First-principles data

compound; symmetry; theory; result; measured
orthorhombic SbSAt; Pnma; r2SCAN+rVV10; "Sb 5s orbital occupancy per atom 1.9; band center ε_5s − E_VBM of occupied Sb states -8.14 eV; Sb 5p orbital occupancy per atom 2.4; S 3p orbital occupancy per atom 4.5; band center ε_3p − E_VBM of occupied S states -2.77 eV; At 6p orbital occupancy per atom 5.2"; -
tetragonal Sn2AgRh2; P4/mbm; r2SCAN meta-GGA; "Rh 4d orbital occupancy per atom 8.5; DOS-weighted average of E − EF over occupied Rh 4d states -2.82 eV; Ag 4d orbital occupancy per atom 9.8; DOS-weighted average of E − EF over occupied Ag 4d states -4.88 eV; Sn 5s orbital occupancy per atom 1.3; DOS-weighted average of E − EF over occupied Sn 5s states -8.57 eV"; -
monoclinic AlZr2Ge; P21/m; r2SCAN meta-GGA; "real part of the dielectric function at 633 nm 6.4; ε2 at 633 nm 17"; -
tetragonal Ga3InZn4La2; P-4m2; r2SCAN meta-GGA; mean imaginary part of the interband dielectric function from 800 to 2500 nm 30; -
ScRuPdAl; P4mm; r2SCAN meta-GGA; "bandwidth of hyperbolic dispersion 0.00 eV; mean imaginary part of the interband dielectric function from 800 to 2500 nm 37"; -
hexagonal LuFrO2; P63/mmc; r2SCAN meta-GGA; valence-band separation Ev1 − Ev2 0.18 eV; -
orthorhombic Zn2PtMg; Pnma; r2SCAN meta-GGA; "average volume of magnesium atoms by Bader partitioning 6.7 Å^3; average volume of platinum atoms by Bader partitioning 28.3 Å^3; average volume of zinc atoms by Bader partitioning 16.2 Å^3"; -
tetragonal PtCo2MnN; P4/mmm; r2SCAN meta-GGA; "average volume of manganese atoms by Bader partitioning 9.1 Å^3; average volume of cobalt atoms by Bader partitioning 9.7 Å^3; average volume of platinum atoms by Bader partitioning 20.0 Å^3; average volume of nitrogen atoms by Bader partitioning 8.4 Å^3"; -
tetragonal Ni4Ca2Ge3As; P4mm; r2SCAN meta-GGA; "As 4s orbital occupancy per atom 1.7; DOS-weighted average of E − EF over occupied As 4s states -11.98 eV; As 4p orbital occupancy per atom 4.1; DOS-weighted average of E − EF over occupied As 4p states -4.20 eV"; -
cubic LuLiK2Cl6; Fm-3m; r2SCAN+rVV10; ΔEf -2.42 eV atom⁻¹; -
monoclinic MoNpCa2O6; P21/c; r2SCAN+U shifted to the HSE06 gap; "refractive index extrapolated to infinite wavelength 2.36; clamped-ion dielectric permittivity ε(∞) 5.58; index of refraction at 589 nm 3.08; static electronic birefringence 0.054; refractive-index anisotropy at 589 nm 0.136; photon energy hν at the 1 per micron onset of direct absorption 1.75 eV"; -
tetragonal TiHfO4; I41md; r2SCAN meta-GGA; "pressure derivative of the band gap 10.5 meV/GPa; calculated band-gap deformation potential dE_g/d ln V -2.32 eV; calculated change in the smallest direct energy gap per unit volumetric strain -2.63 eV; bulk modulus 222 GPa"; TiHfO4 (columbite-type (alpha-PbO2), disordered cations, Pbcn): bulk modulus 147 GPa (ceramic, 300 K, high-pressure x-ray diffraction)
BaAl2GeO6; C2/c; r2SCAN meta-GGA; "pressure derivative of the band gap 61.3 meV/GPa; calculated band-gap deformation potential dE_g/d ln V -1.61 eV; calculated change in the smallest direct energy gap per unit volumetric strain -2.01 eV; bulk modulus 26.2 GPa"; -
monoclinic InBa2SbAs; P21/m; r2SCAN+rVV10; "spectral reflectance R(λ) at 450 nm 37 %; spectral reflectance R(λ) at 550 nm 35 %; spectral reflectance R(λ) at 633 nm 37 %; spectral reflectance R(λ) at 650 nm 37 %"; -
ZrPdCuSi2; I-4m2; r2SCAN meta-GGA; "plasma energy ħω_p 4.25 eV; RMS Fermi velocity 6.21 ×10⁵ m/s; interconnect figure of merit ρλ 17.5 ×10⁻¹⁶ Ω m²; plasma frequency along the direction where it is lowest 4.21 eV; maximum plasma frequency 4.26 eV; resistivity × MFP along the best axis 16.8 ×10⁻¹⁶ Ω m²"; -
triclinic CoFrF6; P-1; r2SCAN+U; "EFG tensor eigenvalue Vzz for Fr -8.52 ×10²¹ V/m²; Fr-site field-gradient asymmetry parameter 0.41; EFG tensor eigenvalue Vzz for Co 18.5 ×10²¹ V/m²; Co-site field-gradient asymmetry parameter 0.07; Co NQCC (absolute value) 188 MHz; highest Co NQR frequency 40.3 MHz"; -
LaNiRhGaSb; P4/nmm; r2SCAN meta-GGA; ΔEf -0.82 eV atom⁻¹; -
orthorhombic MnCa2Te3; Cmcm; r2SCAN+rVV10; "Pugh ratio (K/G) 2.62; longitudinal acoustic velocity 3.17 km/s; transverse sound velocity 1.60 km/s; vm 1.79 km/s; Debye temperature 171 K; κ_min 0.36 W/m-K"; -
trigonal SnPuHgCl6; P312; r2SCAN+rVV10; cell volume per atom 30.4 Å³/atom; -
Fr2AgCl5; I4mm; r2SCAN+rVV10; "valence-band hole effective mass within the ab plane 3.2 mₑ; mh* along c 1.4 mₑ"; -
monoclinic SnPdLa4; P21/m; r2SCAN meta-GGA; "La 5d orbital occupancy per atom 2.2; DOS-weighted average of E − EF over occupied La 5d states -1.45 eV; La 4f orbital occupancy per atom 0.1; DOS-weighted average of E − EF over occupied La 4f states -1.28 eV; Pd 4d orbital occupancy per atom 9.2; DOS-weighted average of E − EF over occupied Pd 4d states -3.32 eV"; -
RhPtIn2; P4/mmm; r2SCAN meta-GGA; "Pt 5d PDOS at EF (states/eV/Pt atom) 0.21; Rh 4d PDOS at EF (states/eV/Rh atom) 0.63; In 5s PDOS at EF (states/eV/In atom) 0.043; In 5p PDOS at EF (states/eV/In atom) 0.22"; -
rhombohedral NiV3Ta2; R-3m; r2SCAN meta-GGA; "NN V–V separation 2.45 Å; closest V–Ni contact distance 2.51 Å; closest Ta–Ni contact distance 2.87 Å"; -
monoclinic Au2K3RbSb2; Pm; r2SCAN+rVV10 shifted to the HSE06 gap; "589 nm refractive index along an indicatrix axis inclined at 36° to a 2.74; RI at 589 nm (along b) 3.73; principal refractive index at 589 nm (axis inclined 52° to c) 3.96"; -